When LaScO3 (Pnma) is measured, the volume is 13.31 Å³/atom (diffraction). r2SCAN+U gives orthorhombic LaScO3 (space group Pnma, No. 62) an average volume per atom of 13.3 Å³/atom.
r2SCAN gives MnU2O2Te2 (space group P-4m2) a crystal density of 8.59 g/cm³, a decomposition energy ΔE_d (compound minus competing phases) of 14 meV/atom and an E_coh of 5.57 eV/atom.
HSE06 predicts that CsGeBr3 (space group Amm2, No. 38) has a theoretical band-gap energy of 1.51 eV.
Experimentally, BaFe2Se4 (I4/m) has an ordered moment of 2.09 μB (for Fe, at 2 K, by neutron diffraction, on a powder). r2SCAN+rVV10 gives BaFe2Se4 (space group I4/m) a highest magnetic moment on any atom of 3.23 μ_B, a spontaneous magnetization of 0.00 T and an energy of the lowest non-ferromagnetic order relative to the ferromagnetic state of -485 meV per magnetic atom.
HSE06 gives lithium nickel platinum oxide (Li2NiPtO4) (space group P2/m, No. 10) a ΔH_f of -1.38 eV/atom.
Experiment gives BiSCl (Pnma) a band gap of 1.89 eV (experimental value quoted from Springer Materials). HSE06, changed by as much as spin-orbit coupling changes PBE's gives demicheleite-(Cl) (BiSCl) (space group Pnma, No. 62) (gap: HSE06, wavelength: 900, thickness: 500) a theoretical SOC-corrected band gap of 1.92 eV.
HSE06 predicts that rubidium gold iodide (RbAuI4) (space group P2_1/c, No. 14) has a theoretical band-gap energy of 1.59 eV.
r2SCAN+rVV10 predicts that PdBr2 (space group R-3) (no spin) has a theoretical E_g (direct) of 1.20 eV.
r2SCAN+U predicts that yttrium titanium fluoride (YTiF6) (space group Immm, No. 71) has an average volume per atom of 17.9 Å³/atom.
r2SCAN gives ordered Sn0.5Si0.5O2 (space group I4_1/amd, No. 141) (without spin polarization) an average volume per atom of 10.6 Å³/atom.
r2SCAN predicts that K2BiTaO6 (space group P4/mbm) has a net spin moment of 0.00 μB per atom.
r2SCAN+U predicts that calcium yttrium chromium oxide (CaYCrO4) (space group Aem2, No. 39) has a highest magnetic moment on any atom of 2.31 μ_B, a spontaneous magnetization of 0.00 T and an energy of the lowest non-ferromagnetic order relative to the ferromagnetic state of -67 meV per magnetic atom.
HSE06 predicts that lithium strontium aluminum arsenide (LiSrAlAs2) (space group Pmc2_1, No. 26) has a theoretical band-gap energy of 1.27 eV.
r2SCAN with independent particles and G0W0's gap, at 589 nm predicts that rock salt BaO (space group Fm-3m, No. 225) (gap: G0W0, wavelength: 589, thickness: 500) has a refractive index at 589 nm (for photon energies below the direct gap) of 1.92 and a birefringence Δn at 589 nm for a photon energy below the direct gap of 0.000.
r2SCAN+U+rVV10 gives Rb2CrGeCl6 (space group I4/mmm, No. 139) an average volume per atom of 26.4 Å³/atom.
PBE predicts that Nd3Tl4 intermetallic (space group R-3, No. 148) has an average volume per atom of 29.6 Å³/atom.
As measured, MgCuAl2 (Cmcm) has a formation enthalpy of -63.22 kJ/mol. r2SCAN gives MgCuAl2 intermetallic (space group Cmcm, No. 63) a ΔH_f of -0.19 eV/atom.
r2SCAN gives Zn3MnS4 (space group Pmc21) a highest magnetic moment on any atom of 4.12 μ_B, a spontaneous magnetization of 0.00 T and an energy of the lowest non-ferromagnetic order relative to the ferromagnetic state of -113 meV per magnetic atom.
HSE06 gives Cs5Zr2Br2F11 (space group C2/m) a theoretical E_g (direct) of 5.29 eV.
In the lab, FeWO4 (ferberite, P2/c) shows a density of 7.51 g/cm³ (natural mineral). r2SCAN+U predicts that iron tungsten oxide (FeWO4) (space group Pc, No. 7) has a crystal density of 6.67 g/cm³ and a decomposition energy ΔE_d (compound minus competing phases) of 66 meV/atom.
r2SCAN+rVV10 predicts that magnesium manganese arsenide (MgMn2As2) (space group P4_2/nmc, No. 137) has a highest magnetic moment on any atom of 3.95 μ_B, a spontaneous magnetization of 0.00 T and an energy of the lowest non-ferromagnetic order relative to the ferromagnetic state of -443 meV per magnetic atom.
r2SCAN+U+rVV10 predicts that InVCl3 (space group P63/mmc) has a ΔH_f of -1.34 eV/atom.
r2SCAN predicts that SmMnCoSiC (space group C2/m, No. 12) (remark: 4f moments left out) has a net spin moment of 0.00 μB per atom.
r2SCAN predicts that lanthanum platinum gallium silicide (LaPtGaSi2) (space group I4mm, No. 107) has a ΔH_f of -0.88 eV/atom.